formula, symmetry, theory, modulus of elasticity in shear [GPa], modulus of elasticity [GPa], expt.
In₄AsSe, P-3m1, r2SCAN, 24, 60, -
L21 Co₂ZrSn, -, r2SCAN, 87, 222, -
Ba3AlO4, I4/mcm, r2SCAN, 40, 102, -
La₁₆As₂O₁₆Te₃Se₂, C2/m, r²SCAN+rVV10, 45, 115, -
Ba₂InTaS₆, P2₁/c, r2SCAN, 28, 73, -
ZnSb₂, P4₁2₁2, r²SCAN+rVV10, 24, 63, -
Cu₃Hg₂Ga₃Sn₄Se₁₆, P-4, r2SCAN, 19, 47, -
silver bismuth diselenide (AgBiSe₂), Fd-3m, r²SCAN+rVV10, 22, 59, -
Cs₃YSb₂, Ibam, r2SCAN, 6, 15, -
chalcopyrite cadmium germanium diarsenide, -, r2SCAN, 31, 80, "shear modulus = 29.5 GPa, Young's modulus = 74 GPa"
gallium orthovanadate (GaVO₄), Cmcm, r²SCAN+U, 63, 160, -
ThOsSb₃, Pbcm, r2SCAN, 55, 141, -